Formula; Space group; System; Functional; Remark; Result; lab value
SnHgZn2S4; I-42m, #121; -2% biaxial strain parallel to (001); WC; -; electron effective mass m* 0.36 m₀; -
Cu2SiSe3; P21/c, #14; -1.5% biaxial strain parallel to (001); DFT-r2SCAN; -; hole eff. mass (directional harmonic avg.) 1.031 m₀; -
β-WO3; Pbcn, #60; -3% biaxial strain parallel to (001); r2SCAN+rVV10+SOC; -; mean atomic volume 13 Å3/atom; unstrained WO3 (P21/c): volume 13.24 Å³/atom (diffraction)
Gd6CoTe2; P-62m, #189; -; DFT-PBEsol; -; net magnetic moment μ 5.0 μB per atom; -
Sn2TiSSe5; P3m1, #156; -; r2SCAN+rVV10; -; "elastic stiffness constant C13 11.51 GPa; elastic stiffness constant C33 31.18 GPa; elastic stiffness constant C44 8.68 GPa; Poisson's ratio νH in the Hill approximation 0.247"; -
V2SSe3; Pmn21; +3% biaxial strain in the (001) plane, other dimensions held; r2SCAN+rVV10; -; "spin polarization P close to the Fermi level 77.65 %; largest on-site spin moment 1.362 Bohr magnetons; E(ε) − E(0) 15.16 meV per atom; mean in-plane normal stress in the tension-positive convention 3.801 GPa"; -
TlLi2BiCl6; R-3, #148; -; DD-r2SCANH; -; computed lowest direct band-gap energy E_dir 5.367 eV; -
WCu5; Amm2; -; EV93; -; DOS near EF (about ±0.2 eV) 0.536 states/eV per atom; -
Cu2CdSiSe2Te2; Fmm2, #42; -; DFT-HSE06; -; computed bandgap 1.2 eV; -
MnAl6; Cmcm, #63; -; DFT-HSE06; -; computed bandgap 0.0 eV; band gap 0 eV (metallic, no gap)
CoPt2Ni9; P4/mmm; +1.6% uniaxial strain along [100]; EAM (force field); -; mean atomic volume 11 Å3/atom; -
LaZnGa; Imm2, #44; -; DFT-r2SCAN; -; "a 4.626 Å; length of lattice vector b 7.686 Å; unit-cell edge length c 7.595 Å; mass density 6.740 g/cm3; mean nearest-neighbor separation 2.787 Å; minimum nearest-neighbour distance for Ga 2.617 Å"; -
Li6UO6; R-3m, #166; +2% biaxial strain parallel to (0001); r2SCAN+D4; -; computed bandgap 2.4 eV; -
HfMnIr2Co2Ga2; P-4m2, #115; -; DFT-HSE06; doubtful: it includes the strain energy of another functional's geometry; ΔHf -0.6 eV per atom; -
NaSnCl3; Cm; -; DFT-PBEsol; -; static relative permittivity 24; -
NbO2; C2/m, #12; -; LDA (VWN); -; DOS near EF (about ±0.4 eV) 0.293 states/eV per atom; -
B4NPAs2; P-4m2; -; RPA@r2SCAN; -; ΔHf -0.1 eV per atom; -
BaSr2CaSb2O; I4mm, #107; -; DFT-r2SCAN; -; electron effective mass m* 0.24 m₀; -
Mg2Ni; Fm-3m, #225; -; DFT-PBEsol; -; lowest zone-centre optic mode frequency (negative when imaginary) 214.2 cm-1; -
Au2HgSiS3Se; Cm; -; DFT-HSE06; -; "computed lowest direct band-gap energy E_dir 1.566 eV; median optical excitation energy 5.953 eV"; -
VPtAl; P63/mmc, #194; -; LAK; -; mean atomic volume 15 Å3/atom; -
FePtPdMn; I-4m2, #119; -; DFT-PBEsol; not the ground state; net magnetic moment μ 1.8 μB per atom; -
HfPd2Cu; I4/mmm; -; PET-MAD-S 1.6 (machine-learned potential); -; bulk modulus B0 159 GPa; -
C34H42N6NiS4; P-1, #2; -; r2SCAN+D3(BJ); -; computed lowest direct band-gap energy E_dir 0.612 eV; -